Computed values

When V2Ta3W2C7 (R3m) is calculated with r2SCAN, the density is 12.56 g/cm³, the mean distance to the nearest neighbour is 2.163 Å, the lattice constant a is 3.088 Å, the lattice constant c is 52.66 Å and the mean distance from the W site to its 6 nearest neighbours is 2.184 Å. When orthorhombic Rh2Pd7 (Fmmm) is calculated with PBEsol, the density is 12.22 g/cm³, the mean distance to the nearest neighbour is 2.689 Å, the lattice constant a is 3.853 Å, the lattice constant b is 11.58 Å, the lattice constant c is 11.59 Å and the mean distance from the Pd site to its 12 nearest neighbours is 2.732 Å. When tetragonal Li3CdSc8Ni4 (I4/mmm) is calculated with r2SCAN, the density is 4.033 g/cm³, the mean distance to the nearest neighbour is 2.805 Å, the lattice constant a is 6.374 Å, the lattice constant c is 14.75 Å and the mean distance from the Cd site to its 14 nearest neighbours is 3.229 Å. We ran HSE06+D3 on triclinic C10H6S2 (P-1) and found that its density is 1.507 g/cm³, its mean distance to the nearest neighbour is 1.220 Å, its lattice constant a is 5.777 Å, its lattice constant b is 7.746 Å, its lattice constant c is 9.703 Å and its mean distance from the S site to its 2 nearest neighbours is 1.723 Å. We ran PBEsol on ScPt2Ga (P4/mmm) and found that its density is 13.13 g/cm³, its mean distance to the nearest neighbour is 2.748 Å, its lattice constant a is 3.352 Å, its lattice constant c is 5.683 Å and its mean distance from the Ga site to its 10 nearest neighbours is 2.757 Å. When cubic UNi4In (F-43m) (+1% [110] uniaxial strain) is calculated with PBEsol, the density is 11.73 g/cm³, the mean distance to the nearest neighbour is 2.571 Å, the shortest distance from U to its first shell of neighbours is 2.849 Å, the longest distance from U to its first shell of neighbours is 3.003 Å and the mean transverse strain is -0.332 %. When tetragonal Fe6GaMg (P4/mmm) is calculated with r2SCAN, the density is 7.085 g/cm³, the mean distance to the nearest neighbour is 2.580 Å, the lattice constant a is 3.698 Å, the lattice constant c is 7.355 Å and the mean distance from the Mg site to its 12 nearest neighbours is 2.637 Å. When SbAl4PAs4 (R3m) is calculated with r2SCAN, the density is 3.842 g/cm³, the mean distance to the nearest neighbour is 2.463 Å, the lattice constant a is 3.993 Å, the lattice constant c is 52.63 Å and the mean distance from the Sb site to its 4 nearest neighbours is 2.823 Å. When tetragonal Pd7Al (I4/mmm) is calculated with PBEsol, the density is 11.15 g/cm³, the mean distance to the nearest neighbour is 2.701 Å, the lattice constant a is 3.861 Å, the lattice constant c is 15.42 Å and the mean distance from the Pd site to its 12 nearest neighbours is 2.733 Å. When MgCd2Hg2Se5 (Imm2) is calculated with HSE06, the density is 6.058 g/cm³ and the mean distance to the nearest neighbour is 2.640 Å. When trigonal Zr3IrCo2 (P-3m1) is calculated with PBEsol (remark: not the ground state), the density is 9.917 g/cm³, the mean distance to the nearest neighbour is 2.718 Å, the lattice constant a is 4.520 Å, the lattice constant c is 11.05 Å and the mean distance from the Zr site to its first shell of neighbours is 2.904 Å. We ran r2SCAN on Zr2As2Te (Immm) and found that its density is 5.767 g/cm³, its mean distance to the nearest neighbour is 2.735 Å, its lattice constant a is 3.952 Å, its lattice constant b is 5.349 Å, its lattice constant c is 12.53 Å and its mean distance from the As site to its 4 nearest neighbours is 2.683 Å. When trigonal Mg3Zn3Se5Te (P3m1) is calculated with r2SCAN, the density is 4.297 g/cm³, the mean distance to the nearest neighbour is 2.508 Å, the lattice constant a is 4.160 Å, the lattice constant c is 20.41 Å and the mean distance from the Mg site to its 4 nearest neighbours is 2.575 Å. When hexagonal Zr4B2SbS (P-6m2) is calculated with r2SCAN, the density is 6.302 g/cm³, the mean distance to the nearest neighbour is 2.525 Å, the lattice constant a is 3.527 Å, the lattice constant c is 13.21 Å and the mean distance from the B site to its 6 nearest neighbours is 2.413 Å. When hexagonal ordered Sn0.75Si0.25C (P-6m2) is calculated with r2SCAN+rVV10, the density is 5.724 g/cm³, the mean distance to the nearest neighbour is 2.054 Å, the lattice constant a is 3.511 Å, the lattice constant c is 11.75 Å and the mean distance from the Sn site to its 3 nearest neighbours is 2.112 Å. We ran r2SCAN on orthorhombic ZnSiSbAs (I212121) and found that its density is 4.932 g/cm³, its mean distance to the nearest neighbour is 2.468 Å, its lattice constant a is 5.812 Å, its lattice constant b is 5.865 Å, its lattice constant c is 11.46 Å and its mean distance from the Zn site to its 4 nearest neighbours is 2.546 Å. We ran r2SCAN on V5MnNi4 (P4/mmm) (remark: doubtful) and found that its density is 7.572 g/cm³, its mean distance to the nearest neighbour is 2.516 Å, its lattice constant a is 2.516 Å, its lattice constant c is 18.85 Å and its mean distance from the Ni site to its 8 nearest neighbours is 2.538 Å. We ran PBEsol on tiemannite (HgSe) and found that its density is 8.000 g/cm³, its mean distance to the nearest neighbour is 2.661 Å, its lattice constant a is 6.146 Å and its mean distance from the Hg site to its 4 nearest neighbours is 2.661 Å. As measured, HgSe (F-43m) has a density of 8.245 g/cm³ (298 K) and a = 6.085 Å (zincblende, 293 K). We ran PBEsol on rhombohedral Cr5Ga2C3 (R-3m) and found that its density is 7.030 g/cm³, its mean distance to the nearest neighbour is 2.078 Å, its lattice constant a is 2.845 Å, its lattice constant c is 44.03 Å and its mean distance from the Cr site to its first shell of neighbours is 1.966 Å. When trigonal CoGe4 (P3121) is calculated with r2SCAN, the density is 7.181 g/cm³, the mean distance to the nearest neighbour is 2.442 Å, the lattice constant a is 6.055 Å, the lattice constant c is 7.634 Å and the mean distance from the Co site to its 8 nearest neighbours is 2.456 Å. When orthorhombic Br (Cmce) is calculated with rev-vdW-DF2, the density is 4.399 g/cm³, the mean distance to the nearest neighbour is 2.419 Å, the lattice constant a is 6.801 Å, the lattice constant b is 4.132 Å, the lattice constant c is 8.586 Å and the mean distance from the Br site to its first shell of neighbours is 2.419 Å. In experiments on it, the density is 3.937 g/cm³ (solid, solid at melting point) and a = 6.657, b = 4.554, c = 8.707 Å (170 K, diffraction, on the paper's own axes). We ran r2SCAN+D3(BJ) on orthorhombic La2SeO5 (Aem2) and found that its density is 5.490 g/cm³, its mean distance to the nearest neighbour is 1.981 Å, its lattice constant a is 11.17 Å, its lattice constant b is 16.60 Å, its lattice constant c is 5.700 Å and its mean distance from the La site to its first shell of neighbours is 2.322 Å. When tetragonal Ba2SrTlO (P4/mmm) is calculated with r2SCAN, the density is 6.134 g/cm³, the mean distance to the nearest neighbour is 2.884 Å, the lattice constant a is 5.573 Å, the lattice constant c is 5.079 Å and the mean distance from the Tl site to its 12 nearest neighbours is 3.827 Å. When orthorhombic PbHg3S2Se2 (Fmm2) is calculated with PBEsol, the density is 7.324 g/cm³, the mean distance to the nearest neighbour is 2.615 Å, the lattice constant a is 8.548 Å, the lattice constant b is 9.028 Å, the lattice constant c is 12.12 Å and the mean distance from the Pb site to its 4 nearest neighbours is 2.858 Å. We ran r2SCAN on TiNbZn4 (F-43m) (-1.5% biaxial strain in the (001) plane) and found that its density is 7.713 g/cm³, its mean distance to the nearest neighbour is 2.602 Å, its shortest distance from Nb to its first shell of neighbours is 2.896 Å, its longest distance from Nb to its first shell of neighbours is 3.042 Å and its strain normal to the (001) plane is 1.095 %. When cubic Hf2Zr6ON (Fm-3m) (-0.5% [110] uniaxial strain) is calculated with r2SCAN, the density is 8.300 g/cm³, the mean distance to the nearest neighbour is 2.446 Å, the shortest distance from N to its first shell of neighbours is 2.253 Å, the longest distance from N to its first shell of neighbours is 2.262 Å and the mean transverse strain is 0.130 %. We ran PBEsol on NaTlIn2Cl4 (P2/m) and found that its density is 4.281 g/cm³, its mean distance to the nearest neighbour is 2.995 Å, its lattice constant a is 7.527 Å, its lattice constant b is 4.294 Å, its lattice constant c is 7.590 Å and its β of the conventional cell is 108.8 °. When tetragonal TaNi2Al3 (P4/mmm) is calculated with r2SCAN, the density is 7.909 g/cm³, the mean distance to the nearest neighbour is 2.532 Å, the lattice constant a is 2.850 Å, the lattice constant c is 9.803 Å and the mean distance from the Ni site to its 8 nearest neighbours is 2.474 Å. We ran r2SCAN on CdTiP2O8 (C2/m) and found that its density is 4.009 g/cm³, its mean distance to the nearest neighbour is 1.612 Å, its lattice constant a is 8.037 Å, its lattice constant b is 5.262 Å, its lattice constant c is 6.863 Å and its β of the conventional cell is 91.69 °. When cubic diamond (C) is calculated with r2SCAN, the density is 3.527 g/cm³, the mean distance to the nearest neighbour is 1.543 Å, the lattice constant a is 3.563 Å and the mean distance from the C site to its 4 nearest neighbours is 1.543 Å. As measured, it has a density of 3.52 g/cm³ (diamond, natural) and a = 3.56 Å (diamond). When orthorhombic Co3Pd (Pmmn) is calculated with PBEsol, the density is 10.16 g/cm³, the mean distance to the nearest neighbour is 2.470 Å, the lattice constant a is 4.080 Å, the lattice constant b is 5.099 Å, the lattice constant c is 4.450 Å and the mean distance from the Pd site to its 12 nearest neighbours is 2.555 Å. When In3GaP2Sb2 (Pm) is calculated with PBEsol, the density is 5.253 g/cm³, the mean distance to the nearest neighbour is 2.575 Å, the lattice constant a is 7.447 Å, the lattice constant b is 4.295 Å, the lattice constant c is 7.537 Å and the β of the conventional cell is 109.3 °.